{"compound": "RbMgAgTe₂", "space_group": "I4̄m2", "method": "r²SCAN", "formation energy [eV per atom]": -0.92}
{"compound": "Sn₅Ge₁₀C", "space_group": "P3m1", "method": "GFN1-xTB (tight binding)", "V/N [A^3/atom]": 25.2}
{"compound": "In₅GaP₃As₃", "space_group": "Cm", "method": "MACE-MPA-0 (machine-learned potential)", "shear modulus (VRH average) [GPa]": 26.13, "Hill-averaged Young's modulus [GPa]": 68.73, "polycrystalline Poisson's ratio ν (Hill average)": 0.315, "Vickers hardness predicted by an empirical model [GPa]": 3.946, "longitudinal sound velocity v_l (polycrystalline) [km s⁻¹]": 4.442, "S-wave velocity of the polycrystalline material [km s⁻¹]": 2.308}
{"compound": "Cu₂NiSn", "space_group": "P4/nmm", "method": "vdW-DF-C09", "remark": "doubtful: it relaxed to a cell whose proportions differ from the given one's by over 8%", "D(E) averaged from about 0.2 eV below to about 0.2 eV above E_F [states/eV per atom]": 0.421}
{"compound": "TiCo₄Ir", "space_group": "F4̄3m", "method": "revTPSS", "remark": "doubtful: it includes the strain energy of another functional's geometry", "formation energy [eV per atom]": -0.23}
{"compound": "nitrogen", "space_group": "Immm", "system": "external pressure of 3 GPa", "method": "r2SCAN+D3(BJ)", "remark": "doubtful: two programs disagree under rev-vdW-DF2", "electron effective mass m* [m₀]": 1.44}
{"compound": "ScPtAuAl", "space_group": "F-43m", "method": "WC", "D(E) averaged from about 0.2 eV below to about 0.2 eV above E_F [states/eV per atom]": 0.466, "average Fermi velocity [10⁵ m/s]": 7.164}
{"compound": "Ni4AgCu", "space_group": "Amm2", "method": "HISS", "net magnetic moment μ [μB/atom]": 0.63}
{"compound": "C₆H₁₂Bi₂O₈", "space_group": "P1̄", "method": "DFT-LDA", "remark": "doubtful: it includes the strain energy of another functional's geometry", "formation energy [eV per atom]": -0.67}
{"compound": "Pb₂UP₂O₁₀", "space_group": "C2/m", "method": "MACE-MPA-0 (machine-learned potential)", "remark": "doubtful: it relaxed to a cell whose proportions differ from the given one's by over 8%; without LO-TO splitting", "highest Γ-point phonon frequency [cm⁻¹]": 1013}
{"compound": "HgZn4S2Te3", "space_group": "Cm", "method": "Stillinger-Weber (force field)", "shear modulus (VRH average) [GPa]": 26.55, "Hill-averaged Young's modulus [GPa]": 71.09, "polycrystalline Poisson's ratio ν (Hill average)": 0.339, "longitudinal sound velocity v_l (polycrystalline) [km s⁻¹]": 4.312, "S-wave velocity of the polycrystalline material [km s⁻¹]": 2.129, "elastic Debye temperature θ_D [K]": 240.9}
{"compound": "α-nickel molybdate", "space_group": "C2/m", "system": "(001)-plane biaxial strain: +1.6%", "method": "HSE", "V/N [A^3/atom]": 12.5}
{"compound": "aluminium arsenate", "space_group": "C2", "method": "r²SCAN", "V/N [A^3/atom]": 14.8, "expt.": "AlAsO4 (P3121): volume 13.61 Å³/atom (173 K, diffraction)"}
{"compound": "SrPbSnO4", "space_group": "Cmcm", "method": "HSE", "V/N [A^3/atom]": 15.0}
{"compound": "Fe₁₄AlPb", "space_group": "Cmmm", "system": "at the lattice parameters of Fe₁₄AlGe", "method": "r²SCAN", "remark": "doubtful", "shear modulus (VRH average) [GPa]": 55.48, "Hill-averaged Young's modulus [GPa]": 151.8, "polycrystalline Poisson's ratio ν (Hill average)": 0.368, "longitudinal sound velocity v_l (polycrystalline) [km s⁻¹]": 5.490, "S-wave velocity of the polycrystalline material [km s⁻¹]": 2.508, "elastic Debye temperature θ_D [K]": 368.1}
{"compound": "Ta₃NbW₂Ag₂", "space_group": "Pmm2", "system": "external pressure of 6 GPa", "method": "r²SCAN", "maximum first-shell bond length around tungsten [Å]": 2.747, "ΔV/V_0 [%]": -2.883}